Within r2SCAN, SrSc2O4 [No. 62] is found to have a ρ of 4.60 g/cm3, an energy above the convex hull of competing phases of -42 meV per atom and an E_coh of 6.68 eV atom⁻¹. As measured, it has a density of 4.59 g/cm³.

Within r2SCAN, Pr4CoNi [No. 26] is found to have a formation energy from the elements of -0.04 eV atom⁻¹.

Within r2SCAN, Y2Si2O7 [No. 11] is found to have a lattice contribution to the thermal conductivity along a at 300 K (Boltzmann transport, r2SCAN functional) of 7.10 W/(m K), a lattice contribution to the thermal conductivity along b at 300 K (Boltzmann transport, r2SCAN meta-GGA) of 8.05 W/(m K), a κ_L along c at 300 K (r2SCAN-BTE) of 7.21 W/(m K), a thermal-conductivity-weighted median phonon mean free path at 300 K from r2SCAN BTE calculations of 53.8 nm, an isotope-pure κ_ph at T = 300 K, averaged over directions (BTE, r2SCAN) of 7.44 W/(m K) and a four-phonon (4ph) share of scattering among the phonons responsible for heat transport at 300 K from the Peierls–Boltzmann equation in r2SCAN of 3.6 %. When Y2Si2O7 (C2/m) is measured, the thermal conductivity is 6.3 W/(m K) (polycrystal, 295 K, steady-state thermoreflectance).

Ca2In2S5 [No. 164] was studied in DD-RSH-CAM with spin-orbit coupling, where its calculated E_g equals 2.24 eV.